Computed values

Task: estimate the PET-MAD-S 1.6+D3(BJ) (machine-learned potential) result for Ca2AuO2I (R-3m).
Answer: volume per atom 21.1 Å^3/atom

Q: What does SOGGA give for rhombohedral Pt (R$\bar{3}$m)?
A: The volume per atom is 14.9 Å^3/atom.
When Pt (Fm-3m) is measured, the volume is 15.09 Å³/atom (diffraction).

Q: What does r²SCAN0 give for Cu4Cd2SnSiS2Se6 (Cm) (+2% uniaxial strain along [001])?
A: The calculated direct gap E$_{g}$,dir is 2.066 eV.

Q: What does SevenNet-l3i5 (machine-learned potential) give for Cd3Hg2Se5 (R3m)?
A: The volume per atom is 30.3 Å^3/atom.

Q: What does GFN1-xTB (tight binding) give for orthorhombic Ge$_{5}$Si$_{4}$C (Imm2) ((001)-plane biaxial strain: +0.5%)?
A: The calculated E$_{gap}$ is 0.00 eV.

Q: What does LAK give for tetragonal Ta-Fe-Al compound TaFe$_{6}$Al (P4/mmm)?
A: The near-Fermi-level density of states (DOS, window half-width ≈ 0.2 eV) is 0.577 states/eV per atom, the spin polarization near the Fermi level is -22.38 % and the maximum local spin moment is 2.494 μ_B.

Task: estimate the DFT-HSE06 result for monoclinic Sc$_{5}$SiSeS$_{3}$ (Cm).
Answer: near-Fermi-level density of states (DOS, window half-width ≈ 0.2 eV) 0.360 states/eV per atom

Q: What does DFT-PBEsol give for monoclinic Sc$_{6}$TeSe$_{4}$ (C2/m)?
A: The Debye temperature from elastic constants is 327.5 K.

Q: What does DFT-r2SCAN give for trigonal Ni-Cu-In compound Ni$_{2}$CuIn$_{2}$ (P$\bar{3}$m1) ((0001)-plane biaxial strain: -3%)?
A: The calculated E$_{gap}$ is 0.00 eV.

Q: What does DFT-HSE06 give for rhombohedral molybdenum silver chloride MoAgCl$_{6}$ (R$\bar{3}$) (under uniaxial strain of -1% in the [1$\bar{1}$00] direction)?
A: The net spin moment is 0.12 μB per atom.

Task: estimate the DFT-HSE06 result for monoclinic potassium thorium sulfide K$_{4}$ThS$_{4}$ (C2/m).
Answer: Debye temperature from elastic constants 205.8 K

Task: estimate the DFT-HSE06 result for tetragonal Ca$_{3}$NiN$_{2}$O (P4/mmm) (remark: not the ground state).
Answer: calculated E$_{gap}$ 1.95 eV

Q: What does SevenNet-0+D3(BJ) (machine-learned potential) give for Sb2STe2 (P2/m)?
A: The G$_{Hill}$ is 11.83 GPa, the Young's modulus E in the Hill approximation is 32.54 GPa and the polycrystalline Poisson's ratio ν (Hill average) is 0.376.

Q: What does PBEsol+DMFT give for Mn2RuZnC (P4/mmm) (on the lattice of Mn2CoZnC)?
A: The max. long-lived d moment (PM state) is 1.998 μ_B and the maximum equal-time d-shell moment is 2.614 μ_B.

Q: What does MACE-MPA-0 (machine-learned potential) give for rhombohedral magnesium tin mercury sulfide Mg$_{2}$SnHg$_{2}$S$_{5}$ (R3m)?
A: The lowest zone-center optical phonon frequency (negative if imaginary) is -71.18 cm⁻¹.

Q: What does r²SCAN+D3(BJ)-ATM give for Ca2Sb2O7 (P21)?
A: The E$_{form}$ is -2.30 eV per atom.